DFT results

V_Ge^0 (next to 1 Ge and 3 Si) in trigonal SnGeSi4 in P3m1, no. 156 (36-atom cell) was studied in DFT-HSE06, where its density of states within about 0.4 eV of the Fermi level equals 0.142 states/eV per atom.
Sr2ScRuO6 in R-3 was studied in DFT-PBEsol (remark: not the ground state; doubtful: the moment doesn't fit the electron count, so bands are partly filled on this k-mesh), where its density of states within about 0.4 eV of the Fermi level equals 0.260 states/eV per atom, its spin polarisation near the Fermi level equals 33.66 % and its largest spin moment on one atom equals 1.528 μB. Experiment gives Sr2ScRuO6 (P21/c) an ordered moment of 1.97 μB (for Ru, 3 K, neutron powder diffraction).